Relaxed structures from a DFT study of interstitial Mo in InSe (R3m)

They can include metastable forms and reference structures, such as a clean host or a free molecule. Learned potentials proposed many of the starting structures, and made any amorphous part.

A periodic cell (In24MoSe24, net moment 2 μB), relaxed in HSE06:
49
Lattice="-8.0384 2.3205 -8.4174 -2.0096 -8.1217 -8.4174 -10.048 1.1602 8.4174" pbc="T T T"
In -10.07 -5.829 -14.101
Se -9.997 -3.497 -12.903
Se -12.125 -2.84 -10.382
Se -6.068 -5.629 -9.715
Se -10.026 -5.88 -9.644
Se -8.17 -2.173 -9.629
In -12.062 -4.654 -8.485
In -8.102 -4.517 -8.459
In -16.069 -4.602 -8.441
In -6.071 -1.158 -8.422
In -13.864 -1.166 -8.279
In -10.232 -1.09 -8.26
In -4.024 -4.718 -5.693
In -16.09 -4.609 -5.666
In -12.06 -4.563 -5.685
In -8.083 -4.583 -5.694
In -6.078 -1.153 -5.631
In -14.116 -1.176 -5.513
In -9.984 -1.126 -5.498
Se -6.095 -5.822 -4.509
Se -14.053 -5.759 -4.435
Se -10.067 -5.781 -4.444
Se -4.012 -2.371 -4.412
Se -6.034 1.178 -4.42
Se -16.136 -2.346 -4.308
Se -12.04 -2.321 -4.316
Se -7.987 -2.347 -4.281
Se -14.031 1.191 -4.344
Se -10.065 1.244 -4.342
Mo -4.012 -2.788 -1.706
Se -5.925 -0.957 -1.495
Se -2.102 -0.92 -1.518
Se -12.044 -4.657 -1.265
Se -10.025 -1.178 -1.255
Se -16.074 2.327 -1.263
Se -7.899 -4.587 -1.217
Se -14.072 -1.13 -1.249
Se -12.087 2.254 -1.234
In -4.023 0.178 -0.067
In -14.05 -3.456 -0.045
In -9.986 -3.52 -0.049
In -7.979 -0.095 0.009
In -0.044 -0.055 -0.045
In -12.047 -0.038 0.019
In -10 -3.478 2.72
In -4.032 -0.036 2.705
In -12.001 0.015 2.799
In -7.996 -0.012 2.79
Se -10.01 -1.174 4.029

A periodic cell (In24MoSe24, charge -2, net moment 2 μB), relaxed in HSE06:
49
Lattice="-8.0384 2.3205 -8.4174 -2.0096 -8.1217 -8.4174 -10.048 1.1602 8.4174" pbc="T T T"
In -10.056 -5.811 -14.067
Se -9.881 -3.592 -12.674
Se -6.086 -5.85 -9.828
Se -8.107 -2.337 -9.834
Se -10.136 -5.857 -9.692
Se -12.095 -2.389 -9.67
In -16.157 -4.722 -8.455
In -8.114 -4.678 -8.466
In -10.036 -1.221 -8.477
In -12.14 -4.722 -8.391
Mo -4.275 -2.472 -6.714
In -6.761 -3.898 -6.177
In -16.071 -4.661 -5.679
In -9.985 -1.212 -5.703
In -14.04 -1.147 -5.698
In -11.93 -4.71 -5.633
In -3.878 -4.694 -5.277
In -5.994 -0.985 -5.294
Se -9.877 -5.717 -4.519
Se -16.056 -2.312 -4.479
Se -12.03 -2.331 -4.486
Se -10.078 1.138 -4.471
Se -14.055 1.179 -4.48
Se -14.042 -5.767 -4.413
Se -8.065 -2.317 -4.353
Se -6.057 -5.837 -4.342
Se -6.029 1.368 -4.242
Se -3.958 -2.265 -3.934
Se -14.078 -1.173 -1.951
Se -12.151 -4.682 -1.269
Se -8.108 -4.682 -1.253
Se -16.147 2.242 -1.263
Se -10.173 -1.175 -1.222
Se -6.102 -1.174 -1.25
Se -2.035 -1.18 -1.235
Se -12.126 2.229 -1.234
In -14.21 -3.278 -0.208
In -15.971 -0.25 -0.217
In -12.416 -0.193 -0.112
In -4.064 0.038 -0.06
In -10.158 -3.514 -0.036
In -6.076 -3.518 -0.046
In -8.145 -0.044 0.025
In -0.021 -0.022 -0.011
In -10.066 -3.469 2.74
In -4.032 0.078 2.716
In -8.035 0.128 2.785
In -12.135 -0.037 2.935
Se -10.02 -1.161 4.004

A periodic cell (In24MoSe24, charge -1, net moment 3 μB), relaxed in HSE06:
49
Lattice="-8.0384 2.3205 -8.4174 -2.0096 -8.1217 -8.4174 -10.048 1.1602 8.4174" pbc="T T T"
In -10.033 -5.793 -14.072
Se -10.02 -3.521 -12.754
Se -10.031 -5.789 -9.683
Se -6.022 -5.797 -9.731
Se -12.057 -2.335 -9.668
Se -8.03 -2.321 -9.725
In -16.078 -4.709 -8.467
In -7.991 -4.619 -8.45
In -10.013 -1.172 -8.461
In -12.073 -4.68 -8.445
In -16.072 -4.73 -5.688
In -12.029 -4.652 -5.674
In -7.985 -4.619 -5.663
In -14.09 -1.178 -5.674
In -10.033 -1.159 -5.688
In -4.043 -4.644 -5.436
In -6.029 -1.16 -5.426
Se -16.122 -2.363 -4.5
Se -12.039 -2.321 -4.459
Se -14.058 1.17 -4.469
Se -10.015 -5.787 -4.413
Se -10.041 1.156 -4.424
Se -6.075 -5.871 -4.325
Se -14.02 -5.735 -4.341
Se -8.107 -2.338 -4.334
Se -6.043 1.217 -4.328
Se -4.01 -2.313 -3.987
Se -14.079 -1.169 -2.001
Se -12.075 -4.654 -1.295
Se -1.989 -1.159 -1.266
Se -10.074 -1.142 -1.311
Se -16.095 2.302 -1.289
Se -12.046 2.314 -1.323
Se -8.069 -4.655 -1.236
Se -6.043 -1.147 -1.243
In -14.067 -3.217 -0.224
In -15.852 -0.144 -0.219
In -12.31 -0.115 -0.231
In -12.039 -6.952 -0.016
In -6.045 -3.489 -0.027
In -10.112 -3.443 -0.041
In -8.095 0.008 -0.033
In -4.001 0.033 -0.047
Mo -14.066 -1.159 1.621
In -10.114 -3.451 2.738
In -8.037 0.027 2.738
In -4.005 0.004 2.726
In -12.037 -0.009 2.986
Se -9.953 -1.175 4.085

A periodic cell (In24MoSe24, charge +1, net moment 1 μB), relaxed in HSE06 with forces of up to 0.10 eV/Å left:
49
Lattice="-8.0384 2.3205 -8.4174 -2.0096 -8.1217 -8.4174 -10.048 1.1602 8.4174" pbc="T T T"
In -10.02 -5.805 -14.105
Se -10.014 -3.489 -12.848
Se -12.022 -2.296 -9.841
Se -10.077 -5.802 -9.692
Se -6.031 -5.822 -9.737
Se -8.093 -2.325 -9.715
In -8.033 -4.652 -8.495
In -16.048 -4.617 -8.492
In -12.118 -4.62 -8.504
In -10.073 -1.156 -8.404
In -14.089 -1.162 -8.277
In -8.017 -4.716 -5.722
In -3.989 -4.681 -5.708
In -16.059 -4.631 -5.695
In -12.055 -4.629 -5.708
In -6.037 -1.136 -5.749
In -9.996 -1.17 -5.571
In -12.035 2.331 -5.603
In -14.037 -1.153 -5.485
Se -10.052 -5.822 -4.47
Se -14.052 -5.776 -4.397
Se -4.152 -2.398 -4.361
Se -16.081 -2.338 -4.375
Se -14.062 1.202 -4.35
Se -10.009 1.178 -4.376
Se -5.999 1.151 -4.441
Se -5.993 -5.682 -4.298
Se -7.865 -2.461 -4.35
Se -12.014 -2.358 -4.348
Mo -6.025 -3.395 -2.52
Se -8.137 -4.676 -1.503
Se -5.999 -1.045 -1.456
Se -12.036 -4.637 -1.292
Se -14.073 -1.177 -1.288
Se -10.11 -1.139 -1.269
Se -16.063 2.336 -1.31
Se -12.077 2.255 -1.296
Se -2.011 -1.159 -1.243
In -14.077 -3.511 -0.069
In -10.02 -3.465 -0.056
In -16.11 -0.002 -0.105
In -8.053 -0.033 -0.073
In -12.035 -6.955 -0.043
In -12.121 -0.026 0.043
In -4.021 0.007 -0.011
In -10.02 -3.486 2.734
In -8.036 -0.03 2.72
In -12.062 -0.001 2.857
Se -10.028 -1.18 4.026

A periodic cell (In24MoSe24, charge +1, net moment 3 μB), relaxed in HSE06:
49
Lattice="-8.0384 2.3205 -8.4174 -2.0096 -8.1217 -8.4174 -10.048 1.1602 8.4174" pbc="T T T"
In -10.036 -5.832 -14.081
Se -10.056 -3.495 -12.851
Se -6.047 -5.914 -9.792
Se -10.101 -5.792 -9.756
Se -8.119 -2.342 -9.742
Se -12.198 -2.193 -9.685
In -8.023 -4.7 -8.556
In -16.053 -4.668 -8.457
In -12.103 -4.628 -8.491
In -10.067 -1.077 -8.457
In -14.001 -1.033 -8.059
In -7.981 -4.805 -5.782
In -4.026 -4.762 -5.778
In -6.031 -1.138 -5.812
In -16.069 -4.643 -5.663
In -12.033 -4.613 -5.694
In -10.069 -1.133 -5.641
In -14.05 -1.119 -5.311
Se -10.031 -5.806 -4.459
Se -7.9 -2.486 -4.49
Se -4.129 -2.418 -4.462
Se -14.035 -5.789 -4.42
Se -9.993 1.121 -4.363
Se -6.005 1.103 -4.436
Se -16.137 -2.373 -4.323
Se -11.978 -2.367 -4.311
Se -14.022 1.28 -4.32
Se -5.981 -5.604 -4.224
Mo -6.091 -3.359 -2.783
Se -1.926 -1.142 -1.361
Se -12.011 -4.65 -1.31
Se -14.093 -1.196 -1.329
Se -6.081 -1.24 -1.282
Se -10.098 -1.139 -1.29
Se -12.07 2.283 -1.301
Se -16.05 2.365 -1.339
Se -7.905 -4.529 -1.155
In -16.127 0.006 -0.166
In -14.117 -3.565 -0.14
In -12.026 -6.957 -0.03
In -10.076 -3.425 -0.018
In -3.974 -0.106 -0.004
In -12.133 -0.035 -0.014
In -8.098 0.023 -0.044
In -10.042 -3.492 2.767
In -12.036 0.007 2.794
In -8.012 -0.025 2.752
In -3.919 0.095 2.796
Se -10.039 -1.169 4.021

A periodic cell (In24MoSe24, charge +1, net moment 5 μB), relaxed in HSE06 with forces of up to 0.13 eV/Å left:
49
Lattice="-8.0384 2.3205 -8.4174 -2.0096 -8.1217 -8.4174 -10.048 1.1602 8.4174" pbc="T T T"
In -10.033 -5.818 -14.077
Se -10.069 -3.488 -12.831
Se -6.03 -5.866 -9.765
Se -8.078 -2.335 -9.751
Se -10.085 -5.82 -9.743
Se -12.17 -2.268 -9.603
In -8.036 -4.684 -8.551
In -10.033 -1.141 -8.469
In -16.081 -4.689 -8.426
In -12.076 -4.678 -8.441
In -14.073 -1.138 -8.084
In -8.047 -4.701 -5.788
In -3.987 -4.689 -5.777
In -5.998 -1.096 -5.826
In -12.046 -4.649 -5.662
In -10.114 -1.119 -5.68
In -16.057 -4.658 -5.644
In -11.986 2.327 -5.628
In -14.07 -1.151 -5.333
Se -7.971 -2.348 -4.552
Se -4.07 -2.349 -4.506
Se -14.039 -5.797 -4.383
Se -10.012 -5.789 -4.431
Se -6.014 -5.675 -4.384
Se -9.996 1.127 -4.352
Se -6.013 1.126 -4.418
Se -16.147 -2.368 -4.325
Se -11.98 -2.361 -4.325
Se -14.031 1.248 -4.328
Mo -6.096 -3.42 -2.858
Se -12.028 -4.67 -1.306
Se -14.037 -1.162 -1.333
Se -10.059 -1.175 -1.315
Se -1.98 -1.166 -1.314
Se -12.068 2.328 -1.301
Se -16.072 2.359 -1.34
Se -6.044 -1.263 -1.203
Se -7.97 -4.588 -1.135
In -16.08 0.008 -0.171
In -14.079 -3.514 -0.131
In -10.097 -3.449 0.002
In -12.052 0.003 -0.039
In -8.102 0.003 -0.029
In -3.973 -0.028 -0.015
In -11.999 0.03 2.748
In -10.06 -3.472 2.781
In -8.025 -0.007 2.762
Se -10.03 -1.155 4.037
In -10.031 1.151 8.389

A periodic cell (In24MoSe24, charge +3, net moment 3 μB), relaxed in DD-RSH-CAM:
49
Lattice="-8.0384 2.3205 -8.4174 -2.0096 -8.1217 -8.4174 -10.048 1.1602 8.4174" pbc="T T T"
In -10.011 -5.79 -14.074
Se -10.046 -3.464 -12.834
Se -6.053 -5.874 -9.791
Se -10.086 -5.813 -9.771
Se -8.091 -2.327 -9.789
Se -12.207 -2.207 -9.589
In -8.047 -4.662 -8.565
In -16.042 -4.699 -8.472
In -12.107 -4.701 -8.48
In -9.982 -1.124 -8.45
In -14.098 -1.123 -8.003
In -8.065 -4.693 -5.78
In -3.952 -4.689 -5.803
In -6.014 -1.08 -5.816
In -16.064 -4.633 -5.653
In -12.049 -4.623 -5.661
In -10.1 -1.138 -5.598
In -12.058 2.221 -5.618
In -14.08 -1.146 -5.233
Se -14.051 -5.794 -4.386
Se -10.025 -5.79 -4.431
Se -5.998 -5.671 -4.393
Se -7.885 -2.395 -4.434
Se -4.142 -2.401 -4.436
Se -6.004 1.134 -4.41
Se -10.013 1.176 -4.354
Se -16.16 -2.375 -4.287
Se -11.977 -2.373 -4.269
Se -14.072 1.277 -4.25
Mo -6.001 -3.475 -2.826
Se -12.004 -4.662 -1.358
Se -14.086 -1.184 -1.375
Se -16.058 2.374 -1.363
Se -1.974 -1.161 -1.297
Se -10.109 -1.141 -1.33
Se -12.065 2.269 -1.336
Se -7.869 -4.548 -1.225
Se -6.038 -1.305 -1.237
In -14.07 -3.528 -0.179
In -16.101 0.016 -0.189
In -10.077 -3.429 -0.064
In -8.132 0.004 -0.063
In -12.009 -6.942 -0.038
In -12.141 -0.04 -0.043
In -3.95 -0.002 -0.048
In -10.028 -3.487 2.754
In -11.994 0.032 2.789
In -8.025 0.001 2.76
Se -10.028 -1.17 4.025

A periodic cell (In24MoSe24), relaxed in DD-RSH-CAM:
49
Lattice="-8.0384 2.3205 -8.4174 -2.0096 -8.1217 -8.4174 -10.048 1.1602 8.4174" pbc="T T T"
In -10.117 -5.804 -14.125
Se -10.034 -3.508 -12.837
Se -12.036 -2.484 -10.201
Se -10.055 -5.818 -9.671
Se -6.025 -5.977 -9.575
Se -8.163 -2.263 -9.605
In -16.059 -4.565 -8.472
In -8.025 -4.647 -8.474
In -12.038 -4.545 -8.464
In -4.035 -4.685 -8.44
In -6.075 -1.162 -8.445
In -10.253 -1.056 -8.333
In -13.827 -1.027 -8.287
In -16.093 -4.601 -5.689
In -12.05 -4.57 -5.652
In -8.061 -4.649 -5.691
In -4.032 -4.691 -5.635
In -6.096 -1.13 -5.644
In -14.104 -1.17 -5.486
In -10.057 -1.15 -5.54
In -12.082 2.305 -5.51
Se -6.064 1.213 -4.457
Se -10.065 -5.811 -4.426
Se -6.069 -5.775 -4.369
Se -14.065 -5.744 -4.44
Se -8.043 -2.364 -4.376
Se -4.017 -2.302 -4.395
Se -16.133 -2.354 -4.309
Se -12.052 -2.328 -4.28
Se -10.024 1.179 -4.301
Se -14.09 1.163 -4.249
Se -1.878 -1.097 -1.851
Se -6.139 -1.064 -1.811
Mo -4.014 -2.317 -1.688
Se -12.041 -4.643 -1.274
Se -16.071 2.341 -1.251
Se -7.851 -4.532 -1.216
Se -14.098 -1.182 -1.25
Se -10.023 -1.16 -1.227
Se -12.039 2.33 -1.245
In -9.979 -3.523 -0.051
In -7.916 -0.056 -0.056
In -0.121 -0.061 -0.108
In -12.068 -0.01 -0.021
In -4.033 -0.275 0.12
In -10.033 -3.519 2.734
In -12.005 0.04 2.775
In -7.964 -0.02 2.757
Se -9.998 -1.18 3.959

A periodic cell (In24MoSe24, charge -1, net moment 1 μB), relaxed in DD-RSH-CAM:
49
Lattice="-8.0384 2.3205 -8.4174 -2.0096 -8.1217 -8.4174 -10.048 1.1602 8.4174" pbc="T T T"
In -10.029 -5.801 -14.064
Se -10.066 -3.507 -12.786
Se -6.072 -5.851 -9.788
Se -8.057 -2.312 -9.752
Se -10.038 -5.791 -9.69
Se -12.073 -2.326 -9.68
In -7.992 -4.611 -8.466
In -10.037 -1.177 -8.455
In -16.089 -4.714 -8.445
In -12.06 -4.654 -8.441
In -16.083 -4.697 -5.651
In -7.963 -4.59 -5.672
In -14.093 -1.17 -5.652
In -10.024 -1.163 -5.661
In -12.041 -4.643 -5.644
In -5.894 -1.218 -5.571
In -4.075 -4.598 -5.524
Se -9.999 -5.769 -4.419
Se -16.122 -2.328 -4.444
Se -12.048 -2.31 -4.418
Se -8.028 -2.296 -4.385
Se -14.065 1.161 -4.413
Se -10.047 1.161 -4.415
Se -6.041 1.153 -4.371
Se -6.065 -5.846 -4.328
Se -14.037 -5.738 -4.329
Se -3.976 -2.332 -4.055
Se -14.036 -1.189 -1.627
Se -12.038 2.377 -1.358
Se -12.07 -4.681 -1.311
Se -6.042 -1.176 -1.27
Se -2.01 -1.166 -1.266
Se -10.032 -1.137 -1.32
Se -16.097 2.291 -1.295
Se -8.097 -4.66 -1.237
In -14.123 -3.451 -0.169
In -12.117 0.029 -0.17
In -15.973 -0.108 -0.129
In -6.07 -3.506 -0.026
In -10.13 -3.44 -0.026
In -8.05 0.007 -0.029
In -4.03 0.002 -0.04
In -18.071 3.467 -0.025
Mo -13.979 -1.211 1.364
In -10.126 -3.433 2.77
In -8.039 0.025 2.768
In -4.022 0.01 2.758
In -12.11 0.029 2.906
Se -10.017 -1.127 4.057

A periodic cell (In24MoSe24, charge -2), relaxed in DD-RSH-CAM:
49
Lattice="-8.0384 2.3205 -8.4174 -2.0096 -8.1217 -8.4174 -10.048 1.1602 8.4174" pbc="T T T"
In -10.038 -5.807 -14.04
Se -9.85 -3.59 -12.638
Se -6.112 -5.91 -9.837
Se -8.15 -2.333 -9.83
Se -10.19 -5.878 -9.718
Se -12.138 -2.38 -9.697
In -6.098 -1.268 -8.571
In -8.171 -4.717 -8.481
In -4.192 -4.66 -8.544
In -10.096 -1.225 -8.482
In -16.175 -4.698 -8.428
In -12.145 -4.687 -8.383
Mo -4.274 -2.479 -6.95
In -6.706 -3.888 -6.279
In -9.981 -1.221 -5.693
In -14.015 -1.138 -5.685
In -16.029 -4.667 -5.637
In -11.939 -4.709 -5.597
In -18.045 -1.156 -5.613
In -5.888 -0.923 -5.458
In -3.711 -4.633 -5.433
Se -5.923 -5.773 -4.466
Se -9.843 -5.7 -4.54
Se -7.957 -2.273 -4.468
Se -10.071 1.131 -4.467
Se -14.023 -5.842 -4.416
Se -15.992 -2.317 -4.416
Se -12.024 -2.324 -4.435
Se -14.04 1.175 -4.432
Se -6.005 1.352 -4.233
Se -4.04 -2.317 -4.006
Se -14.138 -1.211 -1.549
Se -12.146 -4.691 -1.285
Se -6.139 -1.192 -1.282
Se -2.052 -1.193 -1.259
Se -16.165 2.299 -1.297
Se -8.16 -4.665 -1.24
Se -10.182 -1.161 -1.215
Se -12.136 2.286 -1.248
In -6.114 -3.52 -0.053
In -4.104 -0.028 -0.067
In -10.203 -3.481 0.015
In -12.322 -0.061 -0.017
In -8.148 -0.048 0.033
In -0.052 -0.022 -0.011
In -4.024 0.072 2.725
In -8.033 0.116 2.821
In -12.196 -0.143 2.9
Se -10.026 -1.156 4.037

A periodic cell (In24MoSe24, charge +4), relaxed in DD-RSH-CAM:
49
Lattice="-8.0384 2.3205 -8.4174 -2.0096 -8.1217 -8.4174 -10.048 1.1602 8.4174" pbc="T T T"
In -10.007 -5.792 -14.066
Se -10.035 -3.453 -12.847
Se -6.068 -5.873 -9.803
Se -10.076 -5.794 -9.769
Se -8.096 -2.334 -9.806
Se -12.199 -2.173 -9.636
In -16.046 -4.729 -8.47
In -12.127 -4.697 -8.513
In -8.036 -4.65 -8.548
In -9.951 -1.107 -8.433
In -14.099 -1.149 -7.999
In -3.98 -4.702 -5.791
In -6.047 -1.069 -5.825
In -8.039 -4.672 -5.747
In -12.063 -4.624 -5.684
In -16.076 -4.662 -5.64
In -10.064 -1.139 -5.566
In -12.026 2.264 -5.597
In -14.062 -1.147 -5.149
Se -10.038 -5.803 -4.474
Se -14.048 -5.806 -4.396
Se -7.861 -2.387 -4.374
Se -4.233 -2.425 -4.401
Se -6.016 1.13 -4.383
Se -5.996 -5.656 -4.322
Se -16.16 -2.384 -4.308
Se -11.965 -2.389 -4.27
Se -10.002 1.182 -4.336
Se -14.065 1.294 -4.277
Mo -5.994 -3.448 -2.682
Se -14.103 -1.183 -1.389
Se -16.058 2.388 -1.391
Se -12.012 -4.658 -1.347
Se -7.852 -4.566 -1.314
Se -5.984 -1.317 -1.296
Se -1.957 -1.157 -1.305
Se -10.133 -1.133 -1.341
Se -12.082 2.241 -1.343
In -14.092 -3.518 -0.181
In -16.117 0.028 -0.21
In -10.068 -3.426 -0.098
In -8.13 0.001 -0.115
In -11.997 -6.944 -0.037
In -12.171 -0.058 -0.024
In -3.903 0.02 -0.035
In -10.022 -3.49 2.735
In -8.019 -0.005 2.72
In -12.043 -0.005 2.819
Se -10.016 -1.175 3.992

A periodic cell (In24MoSe24, charge +4, net moment 2 μB), relaxed in DD-RSH-CAM with forces of up to 0.13 eV/Å left:
49
Lattice="-8.0384 2.3205 -8.4174 -2.0096 -8.1217 -8.4174 -10.048 1.1602 8.4174" pbc="T T T"
In -10.015 -5.791 -14.074
Se -10.049 -3.468 -12.845
Se -6.051 -5.864 -9.79
Se -10.082 -5.809 -9.784
Se -8.087 -2.326 -9.789
Se -12.2 -2.204 -9.59
In -8.051 -4.66 -8.574
In -16.032 -4.698 -8.476
In -12.1 -4.696 -8.492
In -9.982 -1.119 -8.452
In -14.089 -1.129 -7.985
In -8.07 -4.687 -5.775
In -3.96 -4.685 -5.799
In -6.017 -1.091 -5.811
In -12.059 -4.631 -5.658
In -16.064 -4.637 -5.647
In -10.106 -1.138 -5.59
In -12.059 2.225 -5.607
In -14.071 -1.15 -5.205
Se -14.06 -5.796 -4.378
Se -10.032 -5.798 -4.441
Se -6.005 -5.679 -4.405
Se -7.896 -2.391 -4.432
Se -4.138 -2.398 -4.439
Se -6.014 1.13 -4.423
Se -10.009 1.177 -4.351
Se -16.164 -2.379 -4.289
Se -11.973 -2.389 -4.255
Se -14.081 1.28 -4.245
Mo -6.004 -3.477 -2.816
Se -11.999 -4.662 -1.359
Se -14.084 -1.179 -1.37
Se -16.053 2.377 -1.359
Se -1.982 -1.158 -1.304
Se -10.099 -1.135 -1.342
Se -12.059 2.273 -1.342
Se -7.871 -4.551 -1.203
Se -6.032 -1.313 -1.224
In -14.065 -3.523 -0.185
In -16.1 0.017 -0.195
In -12.017 -6.945 -0.057
In -10.073 -3.418 -0.074
In -8.122 0.008 -0.082
In -12.128 -0.035 -0.05
In -3.952 0.003 -0.048
In -10.029 -3.485 2.756
In -11.992 0.032 2.795
In -8.032 -0.007 2.757
Se -10.03 -1.176 4.03

A periodic cell (In24MoSe24, charge -4), relaxed in DD-RSH-CAM with forces of up to 0.12 eV/Å left:
49
Lattice="-8.0384 2.3205 -8.4174 -2.0096 -8.1217 -8.4174 -10.048 1.1602 8.4174" pbc="T T T"
In -10.029 -5.794 -14.015
Se -9.858 -3.616 -12.569
Se -6.08 -5.824 -9.818
Se -8.072 -2.343 -9.828
Se -10.142 -5.859 -9.688
Se -12.11 -2.394 -9.62
In -10 -1.238 -8.492
In -16.147 -4.782 -8.443
In -12.184 -4.766 -8.412
In -8.112 -4.672 -8.41
In -14.105 -1.191 -8.353
In -8.047 2.316 -8.407
Mo -4.254 -2.451 -6.691
In -6.658 -3.835 -6.159
In -16.069 -4.763 -5.658
In -9.919 -1.246 -5.711
In -11.978 -4.756 -5.64
In -14.051 -1.157 -5.55
In -3.735 -4.668 -5.355
In -5.901 -0.88 -5.346
Se -9.866 -5.709 -4.591
Se -16.142 -2.365 -4.552
Se -11.967 -2.37 -4.518
Se -10.089 1.125 -4.504
Se -14.057 1.253 -4.515
Se -5.962 -5.817 -4.36
Se -14.034 -5.788 -4.342
Se -7.999 -2.26 -4.34
Se -6.035 1.41 -4.141
Se -4.093 -2.353 -3.873
Se -14.114 -1.186 -2.253
Se -12.156 -4.686 -1.284
Se -10.217 -1.171 -1.271
Se -12.142 2.203 -1.279
Se -16.159 2.262 -1.278
Se -6.115 -1.183 -1.2
Se -2.014 -1.18 -1.23
Se -8.107 -4.676 -1.148
In -14.186 -3.122 -0.285
In -15.825 -0.28 -0.297
In -12.606 -0.29 -0.176
In -4.052 0.062 -0.083
In -10.215 -3.469 -0.024
In -8.213 -0.06 0
In -4.019 0.131 2.696
In -10.151 -3.428 2.762
In -8.096 0.109 2.776
In -12.233 -0.106 2.947
Se -10.019 -1.154 4.079

A periodic cell (In24MoSe24, charge -3, net moment 1 μB), relaxed in DD-RSH-CAM with forces of up to 0.12 eV/Å left:
49
Lattice="-8.0384 2.3205 -8.4174 -2.0096 -8.1217 -8.4174 -10.048 1.1602 8.4174" pbc="T T T"
In -10.046 -5.798 -14.048
Se -9.863 -3.611 -12.613
Se -6.061 -5.8 -9.824
Se -8.067 -2.329 -9.802
Se -10.123 -5.844 -9.691
Se -12.095 -2.373 -9.66
In -16.151 -4.724 -8.501
In -10.012 -1.218 -8.485
In -12.16 -4.73 -8.422
In -8.094 -4.667 -8.441
Mo -4.261 -2.393 -6.622
In -6.707 -3.894 -6.142
In -16.053 -4.79 -5.715
In -9.976 -1.242 -5.7
In -11.952 -4.756 -5.648
In -14.047 -1.17 -5.648
In -3.799 -4.64 -5.27
In -6.069 -0.993 -5.233
Se -9.878 -5.72 -4.533
Se -16.068 -2.417 -4.545
Se -12.017 -2.375 -4.508
Se -10.076 1.125 -4.484
Se -14.037 1.206 -4.522
Se -14.024 -5.877 -4.438
Se -5.989 -5.834 -4.328
Se -8.113 -2.365 -4.3
Se -6.031 1.379 -4.217
Se -4.068 -2.244 -3.862
Se -14.133 -1.167 -2.183
Se -12.172 -4.643 -1.262
Se -12.13 2.243 -1.301
Se -16.163 2.272 -1.292
Se -8.116 -4.646 -1.226
Se -2.019 -1.171 -1.239
Se -10.247 -1.135 -1.223
Se -6.122 -1.14 -1.215
In -14.199 -3.096 -0.256
In -15.851 -0.238 -0.258
In -12.622 -0.185 -0.18
In -4.046 0.081 -0.084
In -12.073 -6.947 -0.013
In -10.19 -3.462 -0.035
In -6.071 -3.494 -0.018
In -8.211 -0.032 0.016
In -4.007 0.108 2.702
In -10.068 -3.502 2.757
In -8.053 0.117 2.79
In -12.068 -0.242 2.991
Se -9.916 -1.246 4.117

A periodic cell (In24MoSe24, charge +4, net moment 4 μB), relaxed in DD-RSH-CAM:
49
Lattice="-8.0384 2.3205 -8.4174 -2.0096 -8.1217 -8.4174 -10.048 1.1602 8.4174" pbc="T T T"
In -10.016 -5.791 -14.073
Se -10.043 -3.467 -12.848
Se -6.052 -5.869 -9.793
Se -10.078 -5.804 -9.773
Se -8.086 -2.336 -9.785
Se -12.198 -2.213 -9.592
In -8.044 -4.667 -8.562
In -16.036 -4.695 -8.48
In -12.101 -4.701 -8.484
In -9.978 -1.124 -8.452
In -14.083 -1.112 -8.009
In -8.066 -4.69 -5.766
In -3.961 -4.691 -5.797
In -6.017 -1.095 -5.81
In -16.056 -4.629 -5.652
In -12.063 -4.621 -5.655
In -10.115 -1.133 -5.592
In -12.06 2.206 -5.61
In -14.07 -1.139 -5.233
Se -14.059 -5.79 -4.374
Se -10.039 -5.793 -4.439
Se -6.002 -5.689 -4.391
Se -7.902 -2.389 -4.43
Se -4.13 -2.399 -4.436
Se -6.007 1.134 -4.431
Se -16.151 -2.371 -4.297
Se -11.984 -2.377 -4.26
Se -10.007 1.176 -4.347
Se -14.081 1.275 -4.243
Mo -5.999 -3.476 -2.829
Se -12.006 -4.663 -1.356
Se -14.085 -1.187 -1.37
Se -16.055 2.368 -1.359
Se -1.975 -1.16 -1.296
Se -10.104 -1.136 -1.333
Se -12.061 2.266 -1.331
Se -7.871 -4.543 -1.216
Se -6.042 -1.291 -1.248
In -14.072 -3.528 -0.183
In -16.1 0.009 -0.194
In -12.012 -6.947 -0.054
In -10.079 -3.422 -0.073
In -8.131 0.014 -0.071
In -3.954 0.001 -0.051
In -12.136 -0.043 -0.044
In -10.023 -3.486 2.755
In -11.986 0.04 2.797
In -8.031 -0.003 2.764
Se -10.03 -1.177 4.029

A periodic cell (In24MoSe24, charge +2, net moment 2 μB), relaxed in DD-RSH-CAM with forces of up to 0.12 eV/Å left:
49
Lattice="-8.0384 2.3205 -8.4174 -2.0096 -8.1217 -8.4174 -10.048 1.1602 8.4174" pbc="T T T"
In -10.018 -5.8 -14.074
Se -10.045 -3.474 -12.834
Se -6.049 -5.874 -9.803
Se -10.091 -5.82 -9.78
Se -8.107 -2.331 -9.775
Se -12.181 -2.205 -9.643
In -8.049 -4.678 -8.572
In -16.044 -4.675 -8.47
In -12.095 -4.663 -8.505
In -10.022 -1.125 -8.431
In -14.034 -1.11 -8.04
In -8.041 -4.738 -5.789
In -3.978 -4.701 -5.78
In -6.034 -1.115 -5.807
In -16.068 -4.633 -5.654
In -12.04 -4.619 -5.686
In -10.056 -1.145 -5.585
In -12.049 2.281 -5.61
In -14.051 -1.142 -5.273
Se -7.898 -2.454 -4.456
Se -14.043 -5.782 -4.397
Se -10.033 -5.803 -4.445
Se -5.996 -5.683 -4.373
Se -4.132 -2.4 -4.447
Se -6.008 1.12 -4.419
Se -10.017 1.177 -4.359
Se -16.144 -2.36 -4.31
Se -11.97 -2.379 -4.279
Se -14.073 1.271 -4.272
Mo -6.021 -3.41 -2.768
Se -16.056 2.369 -1.351
Se -12.001 -4.656 -1.342
Se -6.028 -1.28 -1.25
Se -14.087 -1.19 -1.35
Se -1.977 -1.157 -1.289
Se -10.117 -1.14 -1.319
Se -12.07 2.276 -1.323
Se -7.883 -4.533 -1.199
In -14.082 -3.543 -0.158
In -16.117 0.006 -0.178
In -8.112 -0.005 -0.076
In -12.015 -6.946 -0.038
In -10.068 -3.426 -0.05
In -12.14 -0.03 -0.021
In -3.97 -0.009 -0.036
In -8.034 -0.008 2.745
In -10.038 -3.48 2.76
In -12.022 0.025 2.808
Se -10.033 -1.163 4.031
